Compound & Space group & Case & Method & Remark & Result & lab value \\
\hline
Ag2MgGeS2Te2 & Fmm2 & - & PBEsol+D3(BJ) & doubtful: it includes the strain energy of another functional's geometry & formation energy per atom -0.3 eV/atom & - \\
tetragonal SrMo2Si2C & P4/mmm & - & PET-OMAD-S (machine-learned potential) & - & average volume per atom 16 Å³ per atom & - \\
trigonal Mg2SCl2 & P-3m1 & - & r2SCAN+D3(BJ) & doubtful: two programs disagree under rev-vdW-DF2 & lattice thermal conductivity κL along c at 300 K 1.463 W/(m K) & - \\
monoclinic Sc2AgP2O & C2/m & - & MACE-MPA-0 (machine-learned potential) & - & compression modulus 86 GPa & - \\
tetragonal Pd2CuAl & I4/mmm & - & r2SCAN+rVV10 & - & average volume per atom 13 Å³ per atom & - \\
tetragonal Fe5Al4Si & P4/mmm & - & HSE06 & doubtful: the cell isn't fully relaxed & average volume per atom 13 Å³ per atom & - \\
GaAl4As5 & I-4m2 & on the lattice of GaAl4P5 & HSE06 & - & theoretical energy band gap 1.9 eV & - \\
tetragonal CGe2Si5 & I-42m & - & vdW-DF-C09 & without LO-TO splitting & highest Γ-point phonon frequency 672 cm-1 & - \\
InAlGa2PSb3 & Cm & - & OFR2 & - & formation energy per atom -0.2 eV/atom & - \\
tetragonal Ag2SeI4 & I4/m & lattice parameters set to Ag2TeI4 values & r²SCAN & - & lowest optical phonon frequency at Γ (imaginary shown as negative) 32.93 cm-1; direction-averaged optical dielectric constant 5.933; orientationally averaged refractive index in the long-wavelength limit 2.436 & - \\
monoclinic SrCaMgS3 & C2/c & - & GGA-PBEsol & - & lowest optical phonon frequency at Γ (imaginary shown as negative) -29.55 cm-1; direction-averaged optical dielectric constant 5.292; orientationally averaged refractive index in the long-wavelength limit 2.300 & - \\
monoclinic InSnBr3 & C2/m & - & GGA-PBEsol & - & harmonic mean of the directional hole effective masses 0.525 m0; modulus of rigidity (Hill average) 5.33 GPa; aggregate Young's modulus Y (VRH) 13.94 GPa; highest Γ-point phonon frequency of the simulation cell 162.7 cm-1; VRH Poisson's ratio 0.308; longitudinal sound speed in the polycrystalline material 2.042 km/s & - \\
EuAg2Zn2 & I4/mmm & on the lattice of CaAg2Zn2 & r²SCAN & - & theoretical energy band gap 0.0 eV & - \\
trigonal Ce2N2S & P-3m1 & lattice parameters set to Ce2N2Se values & HSE06 & - & theoretical lowest direct band-gap energy E_dir 2.036 eV & - \\
rhombohedral HfSi5C6 & R3 & - & GGA-PBEsol & - & elastic constant C13 99.35 GPa; elastic constant C33 334.0 GPa; elastic constant C44 126.0 GPa; VRH Poisson's ratio 0.243; longitudinal sound speed in the polycrystalline material 8.676 km/s; transverse elastic wave velocity in the polycrystal 5.056 km/s & - \\
cubic ZrAuGa & F-43m & ε_[001] = +0.75%, uniaxial & r2SCAN+rVV10 & - & average volume per atom 20 Å³ per atom & - \\
InSc2Al2N5 & Imm2 & - & PET-OMAD-S (machine-learned potential) & - & modulus of rigidity (Hill average) 59.45 GPa; aggregate Young's modulus Y (VRH) 158.6 GPa; highest Γ-point phonon frequency of the simulation cell 700.2 cm-1; VRH Poisson's ratio 0.334; longitudinal sound speed in the polycrystalline material 7.486 km/s; transverse elastic wave velocity in the polycrystal 3.737 km/s & - \\
orthorhombic Mn2Fe2HfZrSi4 & C222 & shear strain of +3.6% between the [010] and [001] directions & r²SCAN & - & lowest optical phonon frequency at Γ (imaginary shown as negative) 108.4 cm-1 & - \\
Ag2InGaSSe3 & P1 & - & GGA-PBEsol & - & lowest optical phonon frequency at Γ (imaginary shown as negative) 23.03 cm-1 & - \\
rhombohedral Pb2CdSnTe4 & R-3m & - & GGA-PBEsol & - & compression modulus 48 GPa & - \\
zinc-blende ZnS & F-43m & +1% uniaxial strain along [110] & r²SCAN & - & average volume per atom 20 Å³ per atom & unstrained ZnS (F-43m): volume = 19.09 Å³/atom (diffraction) \\
Sn2Bi2S5 & Cm & - & r²SCAN & - & average volume per atom 27 Å³ per atom & - \\
monoclinic Ba3MgZn2Cu6 & C2/m & - & HSEsol & doubtful & DOS within ~0.4 eV of EF 0.432 states/eV per atom & - \\
orthorhombic B2NP & Pmn21 & - & GFN1-xTB (tight binding) & doubtful & average electron effective mass 1.65 m0 & - \\